DFT results

At the DFT-LDA level, 1T-HfSe2 (P-3m1) (+2% biaxial strain in the (0001) plane) (remark: without LO-TO splitting) shows a maximum zone-center phonon frequency (no LO-TO splitting) of 209 cm^-1.
At the MACE-MPA-0 (machine-learned potential) level, SnSeO4 (Pnma) (remark: without LO-TO splitting) shows a maximum zone-center phonon frequency (no LO-TO splitting) of 843 cm^-1.
According to PET-OMat-S (machine-learned potential), Ti2NBr (P-6m2) (ε_biax = +2% in the (0001) plane, all other strains zero) (remark: without LO-TO splitting) has a maximum zone-center phonon frequency (no LO-TO splitting) of 403 cm^-1.
At the MACE-MPA-0+D3(BJ) (machine-learned potential) level, SnPtS4 (P2/m) (-0.75% biaxial strain in the (001) plane) (remark: without LO-TO splitting) shows a maximum zone-center phonon frequency (no LO-TO splitting) of 331 cm^-1.
According to SevenNet-l3i5 (machine-learned potential), Fe6CoPt (P4/mmm) (remark: without LO-TO splitting) has a maximum zone-center phonon frequency (no LO-TO splitting) of 285 cm^-1.
At the GFN1-xTB (tight binding) level, W2MoNbS8 (P-6m2) (remark: without LO-TO splitting) shows a maximum zone-center phonon frequency (no LO-TO splitting) of 441 cm^-1.
According to optB88-vdW, C15 ZrZn2 (Fd-3m) (at 7.5 GPa) (remark: without LO-TO splitting) has a maximum zone-center phonon frequency (no LO-TO splitting) of 257 cm^-1.
At the DFT (PBE) level, ferroelectric LiNbO3 (R3c) (-0.5% [11-20] uniaxial strain) (remark: without LO-TO splitting) shows a maximum zone-center phonon frequency (no LO-TO splitting) of 859 cm^-1. In the lab, unstrained LiNbO3 (R-3) shows a highest zone-centre phonon of 738 cm⁻¹ (powder, Raman scattering).
At the PET-OMAD-S (machine-learned potential) level, trigonal Te (P3_121) ((10-10) plane strained biaxially by +1.5%) (remark: without LO-TO splitting) shows a maximum zone-center phonon frequency (no LO-TO splitting) of 114 cm^-1. Measurements on unstrained Te (P3221) find a highest zone-centre phonon of 142 cm⁻¹ (Raman).
At the MEAM (force field) level, MnFe3Ni12 (P4/mmm) (remark: without LO-TO splitting) shows a maximum zone-center phonon frequency (no LO-TO splitting) of 307 cm^-1.
According to DFT (PBEsol), BaGeO3 (Amm2) (remark: without LO-TO splitting) has a maximum zone-center phonon frequency (no LO-TO splitting) of 704 cm^-1.
According to DFT (PBE), tetragonal HfO2 (-1.5% [100] uniaxial strain) (remark: without LO-TO splitting) has a maximum zone-center phonon frequency (no LO-TO splitting) of 657 cm^-1. As measured, unstrained HfO2 (monoclinic, P21/c) has a highest zone-centre phonon of 774 cm⁻¹ (highest Raman-active mode, Raman spectroscopy).